Computed values

orthorhombic HfTaNbC₃ (hafnium tantalum niobium carbide) in Imm2, #44, (010) slab, 4.5-Å-thick slab by PBEsol => density of states within about 0.2 eV of the Fermi level 0.370 states/eV per atom
orthorhombic Ag-Cu-Sn compound AgCu₅Sn₂ in Pmm2, #25, Cd incorporated on the Sn sublattice (CdSn) (site 1 of 2), 25% Cd substitution by r2SCAN => lattice constant a 4.325 Å, lattice constant b 5.752 Å, lattice constant c 4.742 Å, mean distance from the doped site to its 12 nearest neighbours 2.814 Å, change in volume per atom -1.119 %
Al3GaTe2Se2 in C2 by LDA => density of states within about 0.4 eV of the Fermi level 0.108 states/eV per atom
Zr6FeTeS in P-6 by MACE-MPA-0 (machine-learned potential) => volume 19.9 Å³/atom
monoclinic TaNbO₅ (tantalum niobium oxide) in P2/m, #10, Zr incorporated on the Nb sublattice (ZrNb), substituted fraction x = 1/4 by PBEsol (remark: doubtful) => substitution energy 0.23 eV
tetragonal Li₃Cl₂Br in I4/mmm, #139 by PBEsol+D3(BJ) => shear modulus (Hill average) 25.60 GPa, Young's modulus (Hill average) 62.33 GPa, elastic constant C11 70.85 GPa, elastic constant C12 20.02 GPa, elastic constant C13 19.12 GPa, elastic constant C33 72.83 GPa
hexagonal Ba-Sn compound BaSn₅ in P6/mmm, #191 by PBEsol => volume 29.0 Å³/atom
(112̄0)-oriented rhombohedral Ag-Al compound AgAl surface in R3̄m, #166, 8.9-Å-thick slab by PBE => mean distance to the nearest neighbour 2.755 Å, distance between the film's outermost nuclei 7.373 Å, shortest distance between two atoms 2.698 Å
Bi2OSe2, neutral Bi vacancy (4-fold site) in a sheet, 20-atom cell, from the pure elements by r2SCAN (remark: doubtful: it includes the strain energy of another functional's geometry) => formation energy 3.69 eV
orthorhombic TiVSi₄ (titanium vanadium silicide) in Amm2, #38, (010) slab, 5.2-Å-thick slab by AM05 (remark: doubtful: it includes the strain energy of another functional's geometry) => surface energy 2.24 J/m2
trigonal Mg₂CdZn₃Se₆ (magnesium cadmium zinc selenide) in P31m, #157 by LDA => static dielectric constant 9.2
LaAlGe in I41md by PBEsol => formation energy -0.73 eV/atom
monoclinic Cu₂InAlO₄ (copper indium aluminum oxide) in C2/m, #12 by PBE => shear modulus (Hill average) 52.56 GPa, Young's modulus (Hill average) 140.0 GPa, Poisson's ratio (Hill average) 0.332, longitudinal speed of sound in a polycrystal 6.087 km/s, transverse speed of sound in a polycrystal 3.053 km/s
rhombohedral Li₂NbBiO₆ (lithium niobium bismuth oxide) in R3, #146, Hf incorporated on the Bi sublattice (HfBi), substituted fraction x = 1/4 by PBEsol => net spin moment of the cell 0.999 μB, largest spin moment on one atom 0.111 μB
orthorhombic Ge₂SSe in Pmc2₁, #26, isolated sheet, 3 ML by LDA (remark: doubtful) => ionization potential 4.69 eV [lab value: Ge2SSe (alloy, Pnma): ionisation energy 5.6 eV (XPS)]
1T-PtSe2 in P-3m1, neutral Pt vacancy, 27-atom cell by LDA => density of states within about 0.4 eV of the Fermi level 0.301 states/eV per atom
HfZr2Ni3Al3 in Amm2, (010) surface, 11.8 Å film by SevenNet-l3i5 (machine-learned potential) => surface energy 1.69 J/m2
Mg2SnS3 in Immm, neutral S vacancy (site 1 of 2), 30-atom cell by HSE06 => theoretical widest gap near the Fermi level 0.891 eV, theoretical gap between filled and empty levels 0.891 eV
GeSiO4 in I41md, (110) surface, 4.3 Å film by SCAN (remark: doubtful: it includes the strain energy of another functional's geometry) => surface energy 1.22 J/m2
zinc-blende InSb in F-43m, Fe substituting for In, 1 in 16 by MACE-MPA-0 (machine-learned potential) => substitution energy 1.73 eV
orthorhombic Zn₄S₃Se in Amm2, #38 by r2SCAN => theoretical band gap 2.36 eV
orthorhombic Mn-Fe-Ga-Bi compound MnFeGaBi in Pmn2₁, #31 by PBEsol => magnetic moment 1.18 μB/atom
trigonal InAsCrO₆ in P312, #149 by PBEsol => volume 10.2 Å³/atom
tetragonal CdZnTe₂ (cadmium zinc telluride) in P4̄m2, #115, neutral O in an interstitial position (Oᵢ), simulation box of 32 atoms by r2SCAN => largest shift of a host atom 0.592 Å
Zr3Si3N8 in R3 by HSE06@PBE => theoretical band gap 3.86 eV
GaAl4AsP4 in I-4 by SevenNet-l3i5+D3(BJ) (machine-learned potential) => bulk modulus 90 GPa
Na3As-type Rb3As in P63/mmc, (0001) surface, 16.3 Å film by r2SCAN => electron affinity 1.66 eV
In in Im-3m, (001) surface, 11.4 Å film by PBEsol => theoretical band gap 0.00 eV [lab value: bulk In (I4/mmm): band gap 0 eV (a metal, no gap)]
(110)-oriented cubic Au surface in Fm3̄m, #225, 17.3-Å-thick slab by PBE => density of states within about 0.2 eV of the Fermi level 0.283 states/eV per atom
orthorhombic PtPdGe₂ (platinum palladium germanide) in Pmn2₁, #31, (100) slab, 7.3-Å-thick slab by PBEsol => mean distance to the nearest neighbour 2.461 Å, distance between the film's outermost nuclei 5.566 Å, shortest distance between two atoms 2.428 Å
hexagonal LaCl₃, neutral missing Cl atom (VCl), simulation box of 24 atoms by PBE => theoretical widest gap near the Fermi level 3.749 eV, theoretical gap between filled and empty levels 0.170 eV [lab value: undoped LaCl3 (P63/m): optical gap 6.53 eV (10 K, luminescence excitation spectrum)]
ZnGePAs in R3m, (11-20) surface, 7.8 Å film by PBEsol => ionization potential 5.08 eV